DFT results

Measurements on NbP (I41md) find a bulk modulus of 207 GPa (synchrotron XRD in a diamond anvil cell). NbP (P63/mmc) was studied in DFT (PBEsol), where its bulk modulus B equals 199 GPa.

Experiment gives unstrained SnO2 (P42/mnm) a volume of 11.97 Å³/atom (diffraction). rutile SnO2 (P42/mnm) (-1% uniaxial strain along [001]) was studied in DFT (LDA), where its volume per atom equals 11.7 A^3/atom.

ordered Mg0.125Zn0.875O (P3m1, No. 156) (-1% biaxial strain in the (0001) plane) was studied in PET-OMAD-S (machine-learned potential), where its volume per atom equals 11.7 A^3/atom.

ZrTi5N6 (C2/m) (-3% biaxial strain in the (001) plane) was studied in DFT (PBE), where its unit cell dimension a equals 15.36 Å, its unit-cell parameter b equals 2.960 Å, its c-axis length equals 5.381 Å, its mass density equals 5.962 g/cm^3, its mean nearest-neighbour distance equals 2.085 Å and its shortest center-to-vertex distance in the N coordination polyhedron equals 2.057 Å.

Within Stillinger-Weber (force field), ordered ZnS0.75Te0.25 (P3m1, No. 156) is found to have a volume per atom of 22.2 A^3/atom.

Measurements on Mn (I-43m) find an ordered moment of 1.9 μB (for Mn). Within SCAN, Mn (manganese) (Im-3m, No. 229) is found to have a mean density of states in a window of roughly ±0.2 eV centred on EF of 1.660 states/eV per atom, a mean Fermi velocity ⟨vF⟩ of 2.935 10⁵ m/s, a DOS spin polarization near EF of 60.64 % and a max. atomic spin moment ms of 0.886 Bohr magnetons.

Within rev-vdW-DF2, HfTe2 (P-3m1) (+1.2% uniaxial strain along [0001]) is found to have a volume per atom of 31.0 A^3/atom.

Ru2Co (Fmmm, No. 69) was studied in DFT (r2SCAN), where its mean density of states in a window of roughly ±0.2 eV centred on EF equals 1.122 states/eV per atom, its mean Fermi velocity ⟨vF⟩ equals 4.677 10⁵ m/s, its DOS spin polarization near EF equals -16.64 % and its max. atomic spin moment ms equals 2.031 Bohr magnetons.

Within DFT (PBEsol), WGe (P2_13, No. 198) (on the lattice of RuGe) is found to have a mean density of states in a window of roughly ±0.2 eV centred on EF of 0.569 states/eV per atom.

Within HSE06@PBE, HfSnO4 (I4_1/a, No. 88) (at 4 GPa) is found to have a computed direct gap Eg,dir of 5.003 eV.

Within DFT (PBE), B2 IrAl (Pm-3m, No. 221) (at 2 GPa) (remark: doubtful) is found to have a mean density of states in a window of roughly ±0.2 eV centred on EF of 0.279 states/eV per atom.

Within DFT (PBEsol), Ag2Pb3 (P-3m1) is found to have a mean density of states in a window of roughly ±0.2 eV centred on EF of 0.493 states/eV per atom.